Simulation summary

At the optB88-vdW level, Ag (Fm-3m) (remark: doubtful) shows a D(E) averaged from about 0.2 eV below to about 0.2 eV above E_F of 0.273 states/eV per atom.
According to GGA-PBEsol, Fe3CoB4 (Pm) (-1% [001] uniaxial strain) has a net magnetization of 0.40 μB/atom.
According to GGA-PBEsol, ordered Ge1.5Si1.5N4 (R3) (-3.6% biaxial strain in (0001), no Poisson relaxation) (remark: doubtful) has a total energy per atom referenced to zero strain of 52.89 meV atom⁻¹.
At the PET-MAD-S 1.6 (machine-learned potential) level, ReMoO6 (P4/mmm) (under biaxial strain of -2% in the (001) plane) shows a volume of 12.9 Å³ per atom.
According to PBE+D3(BJ), InBAsSb (R3m) has a bulk modulus of 69 GPa.
According to HSE06@PBE, a two-dimensional crystal of Hf2ZrS6 has an E_vac − E_CBM of 4.79 eV.
At the DFT-LDA level, Pb2PdO3 (Immm) shows a formation energy per atom of -1.07 eV/atom.
According to GGA-PBE, PtGe2 (Pnnm) has a lowest q = 0 optical phonon frequency ν_opt (minus sign if imaginary) of 72.40 cm^-1.
Experimentally, Al2Cu (θ, I4/mcm) has a density of 4.27 g/cm³. At the GGA-PBE level, Al2Cu (P-3m1) shows a lattice constant a of 2.874 angstrom, a c lattice constant of 6.200 angstrom, a ρ_calc of 4.401 g/cm³ and a nearest-neighbor distance averaged over all atoms of 2.576 angstrom.
According to DFT-LDA, K2TiCl6 (P2_1/c) has a calculated direct band gap of 2.033 eV.
According to PET-MAD-S 1.6 (machine-learned potential), GeSi3O8 (C2/m) (+2% biaxial strain in the (100) plane, other dimensions held) has a total energy per atom referenced to zero strain of 14.32 meV atom⁻¹ and an average of the two in-plane principal stresses (tension taken as positive) of 13.44 GPa.
According to GGA-PBEsol, LiBiHf2O6 (P4/mmm) (remark: doubtful: it includes the strain energy of another functional's geometry) has a formation energy per atom of -2.68 eV/atom.
At the GGA-PBEsol level, Ta3Nb3V2N8 (P3m1) (under biaxial strain of -2.4% in the (0001) plane) shows a lattice strain Δd/d_0 of the (0001) planes of 0.926 %.
According to GGA-PBE, Ge3SiO8 (C2/m) has a ρ_calc of 5.563 g/cm³, a nearest-neighbor distance averaged over all atoms of 1.843 angstrom, a lattice constant a of 8.833 angstrom, a unit-cell parameter b of 5.711 angstrom, a c lattice constant of 9.878 angstrom and a ∠(a, c) of the conventional cell of 116.3 deg.
According to PET-OMat-S (machine-learned potential), Pd4Se3S5 (R3) (+2% biaxial strain in the (10-10) plane) has a total energy per atom referenced to zero strain of 3.675 meV atom⁻¹ and an average of the two in-plane principal stresses (tension taken as positive) of 1.704 GPa.
According to MACE-MPA-0 (machine-learned potential), ordered CdS0.5Se0.5 (P3m1) (under biaxial strain of -4.5% in the (0001) plane) has a lowest q = 0 optical phonon frequency ν_opt (minus sign if imaginary) of 33.08 cm^-1.
At the GGA-PBEsol level, ordered Hf0.5Zr0.5O2 (P2_1/m) (under biaxial strain of +1% in the (001) plane) shows an average electron effective mass of 0.85 m₀.
At the GGA-PBE level, Cs2CuF6 (Fm-3m) shows a D(E) averaged from about 0.2 eV below to about 0.2 eV above E_F of 0.604 states/eV per atom, a spin polarization P close to the Fermi level of 99.99 % and a maximum site-projected spin moment of 0.482 μB.
At the GGA-PBEsol level, Ba2TiPbO6 (Amm2) (-4.5% [100] uniaxial strain) shows a lattice constant a of 7.753 angstrom, a unit-cell parameter b of 6.026 angstrom, a c lattice constant of 6.125 angstrom, a ρ_calc of 7.263 g/cm³, a nearest-neighbor distance averaged over all atoms of 2.095 angstrom and a d_min(Ti–first shell) of 1.808 angstrom.
Experimentally, SiO2 (amorphous) has an electron mass of 0.5 m_e (film, tunnelling effective mass, thermally grown thin oxide, Fowler-Nordheim tunnelling). According to r²SCAN, SiO2 (Pccn) (under biaxial strain of +3% in the (100) plane) has an average electron effective mass of 0.52 m₀.
At the SevenNet-0 (machine-learned potential) level, Y3NbO7 (Cmmm) shows a formation energy per atom of -3.27 eV/atom.
At the GGA-PBEsol level, BaCoOSe (Cmcm) shows a volume of 19.8 Å³ per atom.
According to LAK, LuGaAl2O6 (R3) (+2.4% biaxial strain in the (10-10) plane) has a calculated direct band gap of 4.440 eV.
According to GW (G0W0 from PBE), LaTaO4 (P2/c) has a calculated direct band gap of 5.981 eV.
Measurements on Cu2O (Pn-3m) find a bulk modulus of 111.96 GPa (Cu2O type, adiabatic, Hill average from single-crystal elastic constants, ultrasonic pulse). At the GGA-PBEsol level, Cu2O (Pn-3m) (remark: doubtful) shows a bulk modulus of 149 GPa.
At the GGA-PBE level, Zr3CN (R3c) shows a lattice constant a of 5.712 angstrom, a c lattice constant of 15.96 angstrom, a ρ_calc of 6.621 g/cm³, a nearest-neighbor distance averaged over all atoms of 2.286 angstrom, a d_min(Zr–first shell) of 2.281 angstrom and a maximum first-shell bond length around zirconium of 2.338 angstrom.
Experimentally, NiSi2 (Fm-3m) has a volume of 13.17 Å³/atom (diffraction). According to GGA-PBE, NiSi2 (I4/mmm) has a volume of 12.9 Å³ per atom.
According to HSE, K2Te3 (Pnma) (remark: doubtful: the k-points may have missed a band edge, or a crossing of bands) has a calculated direct band gap of 1.568 eV.
At the r²SCAN level, PbSrSn2O6 (P4/mmm) shows a volume of 13.5 Å³ per atom.
As measured, ZnTe (P63mc) has a volume of 27.59 Å³/atom (diffraction). According to PBE+D3(BJ), hexagonal ZnTe (P6_3mc) has a volume of 28.2 Å³ per atom.
According to SCAN, TiTa (P-6m2) (remark: doubtful: it includes the strain energy of another functional's geometry) has a formation energy per atom of 0.16 eV/atom.
At the MACE-MPA-0 (machine-learned potential) level, ordered AlSe0.5S0.5 (Pmn2_1) (remark: doubtful: it relaxed to a cell whose proportions differ from the given one's by over 8%) shows a lowest q = 0 optical phonon frequency ν_opt (minus sign if imaginary) of 64.43 cm^-1.